* potassium lanthanum hafnium oxide KLaHf2O6 (Amm2, #38): HSEsol computed energy gap 5.06 eV
* InGaSeTe (Fmmm), -0.75% uniaxial strain along [010]: DFT (PBE) computed energy gap 0.00 eV
* Ge2Ga2Te5 (P-3m1, #164): DFT-LDA lowest zone-centre optic mode frequency (negative when imaginary) -46.59 1/cm
* vanadium pentoxide (V2O5) (I4/mmm, #139): MACE-MPA-0 (machine-learned potential) V/N 16.0 Å³ per atom [experiment: V2O5 (Pmmn): volume 12.80 Å³/atom (292 K, diffraction)]
* CoZnOS (P3m1, #156): LDA+U net spin moment 0.75 Bohr magnetons per atom
* α-PbO2-type SnO2 (Pbcn): GW (G₀W₀@PBE) computed energy gap 2.02 eV [experiment: SnO2 (Pbcn): band gap 3.74 eV (film, optical transmission)]
* ordered W0.75Mo0.25Ge0.25Si1.75 (Cm, #8), (001) in-plane biaxial strain of +2.4%: r2SCAN meta-GGA (remark: doubtful) strain-induced change in total energy 24.72 meV per atom
* zinc tin aluminum oxide ZnSnAl4O8 (C2/m, #12), (001) in-plane biaxial strain of +1.5%: DFT (PBEsol) V/N 10.8 Å³ per atom
* ordered PbS0.5Se0.25Te0.25 (Pm, #6): optB88-vdW V/N 32.0 Å³ per atom
* Sn5Ge3O8 (Cm), at 0.5 GPa: HSE06@PBE (remark: doubtful: the cell's symmetry or starting geometry may have kept it from a lower structure) computed minimum direct band gap 2.446 eV
* diamond (carbon), at a pressure of 6 GPa: SCC-DFTB (tight binding) computed minimum direct band gap 7.012 eV [experiment: C (diamond, Fd-3m) at ambient pressure: smallest direct gap 7.3 eV (298 K)]
* KLaFeTaO6 (F-43m, #216): DFT (PBEsol) (remark: doubtful: the cells may be in different spin or electronic states, so their differences needn't come from the stated change) formation energy from the elements -2.48 eV atom⁻¹
* ordered Hf0.5Ti0.5Br2.5Cl1.5 (P1, #1), (001) in-plane biaxial strain of +1.5%: PBE+D3(BJ) longest Cl bond length in the first coordination shell 2.592 Å, relative change in the (001) interplanar spacing -1.056 %
* titanium tantalum niobium carbide Ti3TaNb2C6 (P-6, #174), constrained to the V3TaNb2C6 lattice: DFT (PBEsol) D(E) averaged from about 0.4 eV below to about 0.4 eV above EF 0.671 states/eV per atom
* ordered Li2Mg0.5Zn0.5Si0.5Ge0.5O4 (Pm, #6), at a pressure of 1.5 GPa: rigid-ion Morse (force field) V/N 10.5 Å³ per atom
* intermetallic ZrCuSn2 (P4/nmm, #129): PET-OMat-S (machine-learned potential) formation energy from the elements -0.33 eV atom⁻¹